Calculated properties

Q: What does PET-OMAD-S+D3(BJ) (machine-learned potential) give for BaMg2Sb2 (P-3m1) (+1.6% isotropic strain within the (0001) plane)?
A: The volume is 31 Å³/atom.
Experimentally, unstrained BaMg2Sb2 (P-3m1) has a volume of 31.92 Å³/atom (diffraction).